Stillinger-Weber (force field) gives ordered Hg0.5Zn0.5Se (P3m1, no. 156) an elastic constant C44 of 17.42 GPa, a Poisson's ratio (Hill average) of 0.331, a longitudinal speed of sound in a polycrystal of 3.573 km/s, a transverse speed of sound in a polycrystal of 1.798 km/s and an elastic Debye temperature of 204.5 K.

SCAN predicts that Ga3In4As7 (R3m, no. 160) has a calculated band gap of 0.00 eV.

SevenNet-l3i5 (machine-learned potential) predicts that SnTi2SrO6 (R32, no. 155) has a formation energy of -2.67 eV per atom.

LDA gives CSi3 (R3m, no. 160) a volume of 14.0 Å³ per atom.

PBE+U predicts that CrCa2PO6 (Cmc21, no. 36) has a largest spin moment on one atom of 2.890 μB.

PET-MAD-S 1.6 (machine-learned potential) predicts that Mg6SeTe5 (P-3m1, no. 164) has a volume of 25.3 Å³ per atom.

r²SCAN gives NiFe4 (R-3m, no. 166) (at 6 GPa) a density of states within about 0.2 eV of the Fermi level of 0.833 states/eV per atom, a spin polarisation near the Fermi level of -68.84 % and a largest spin moment on one atom of 2.890 μB.

revPBE predicts that L10 VIr (P4/mmm) has a density of states within about 0.2 eV of the Fermi level of 1.133 states/eV per atom and a mean Fermi velocity of 4.257 10⁵ m/s.

PET-OMat-S (machine-learned potential) predicts that WTi2VO8 (Pm) has a lowest optical phonon at the zone centre (negative if imaginary) of 18.09 cm⁻¹.

PBEsol gives WTaCN (P31m, no. 157) (on the lattice of TaNbCN) a density of states within about 0.4 eV of the Fermi level of 0.129 states/eV per atom.

vdW-DF-cx predicts that Mg7Sn (P-6m2) has a formation energy of -0.06 eV per atom.

PBE predicts that ordered Mg0.25Zn0.75O (Pc, no. 7) has an energy relative to the I-42m order of 0.926 meV/atom.

MACE-MPA-0 (machine-learned potential) predicts that Ti2ZrPb3O9 (P4mm, no. 99) (remark: without LO-TO splitting) has a highest zone-center phonon of 884 cm⁻¹.

LDA predicts that GeSiS2Se2 (P1, no. 1) (P1 order with 58% unlike pairs) has an electron effective mass of 0.51 electron masses.

PET-MAD-S 1.6 (machine-learned potential) gives ordered CdSe0.5Te0.5 (P-4m2, no. 115) an energy relative to the P-3m1 structure of -138.6 meV/atom.

GLLB-SC gives PbSi2N4 (Pm, no. 6) a calculated band gap of 1.82 eV.

rVV10 predicts that Ti3WSe5Te3 (P3m1, no. 156) has a lattice constant a of 3.564 Å, a lattice constant c of 26.56 Å, a density of 6.283 g/cm³, a mean distance to the nearest neighbour of 2.667 Å, a shortest distance from Se to its first shell of neighbours of 2.604 Å and a longest distance from Se to its first shell of neighbours of 2.621 Å.

PBEsol predicts that cubic potassium tantalum oxide (+0.8% biaxial strain in the (111) plane) (remark: doubtful: the result may have an error that comes from the set-up or the analysis) has an electron effective mass of 0.40 electron masses. When unstrained KTaO3 (perovskite, Pm-3m) is measured, the electron mass is 0.8 m_e (density-of-states, Seebeck coefficient).

PBE gives CdZn3S3Se (Cm) a static dielectric constant of 9.8.

LDA gives Al3Pt2 (P-3m1, no. 164) (at 12 GPa) a volume of 14.7 Å³ per atom.

LDA predicts that Zn3Cd4BeTe8 (Pm, no. 6) (-1% biaxial strain in the (100) plane) has a lattice constant a of 7.595 Å, a lattice constant b of 4.276 Å, a lattice constant c of 14.15 Å, a density of 6.057 g/cm³, a mean distance to the nearest neighbour of 2.589 Å and a shortest distance from Zn to its first shell of neighbours of 2.573 Å.

LDA predicts that ordered Ga0.5Al0.5N (P3m1, no. 156) has a lattice constant a of 3.119 Å, a lattice constant c of 5.053 Å, a density of 4.864 g/cm³ and a mean distance to the nearest neighbour of 1.893 Å.

HSE06@PBE gives LiGeNbO5 (Pnma, no. 62) (-1.5% uniaxial strain along [100]) a calculated smallest direct gap of 5.635 eV.

PBEsol gives Ti3SrO6 (R32, no. 155) a density of states within about 0.2 eV of the Fermi level of 0.519 states/eV per atom and a spin polarisation near the Fermi level of 84.84 %.

PBE predicts that CuGe3Te4 (Cmmm, no. 65) (+0.8% uniaxial strain along [001]) has a volume of 25.2 Å³ per atom.

GLLB-SC predicts that ordered Ge0.25Si0.75O2 (C2, no. 5) has an electron effective mass of 0.71 electron masses.

PET-MAD-S 1.6 (machine-learned potential) gives cubic barium calcium tungstate (-0.8% biaxial strain in the (001) plane) a volume of 14.6 Å³ per atom. Measurements on unstrained Ba2CaWO6 (I4/m) find a volume of 14.76 Å³/atom (diffraction).

PBE predicts that gallium(III) phosphide (P63mc, no. 186) (on the lattice of InP) has a bulk modulus of 19 GPa. In experiments on unstrained GaP (zincblende, F-43m), the bulk modulus is 88 GPa.

GLLB-SC gives ordered MoSe0.5Te1.5 (P3m1, no. 156) (+1.2% biaxial strain in the (0001) plane) a calculated band gap of 0.70 eV.

LDA gives ordered Mg0.5Zn0.5Se (P3m1, no. 156) an electron effective mass of 0.13 electron masses.

MACE-MPA-0 (machine-learned potential) predicts that barium peroxide (I4/mmm, no. 139) (on the lattice of SrO2) has a shear modulus (Hill average) of 52.33 GPa, a Young's modulus (Hill average) of 141.2 GPa, an elastic constant C11 of 256.8 GPa, an elastic constant C12 of 179.0 GPa, an elastic constant C13 of 70.90 GPa and an elastic constant C33 of 265.0 GPa.

r²SCAN gives Heusler Co2MnSi a magnetic moment of 1.25 μB per atom. Experimentally, Co2MnSi (Fm-3m) has a saturation moment per atom of 1.25 μB (L2_1 Heusler).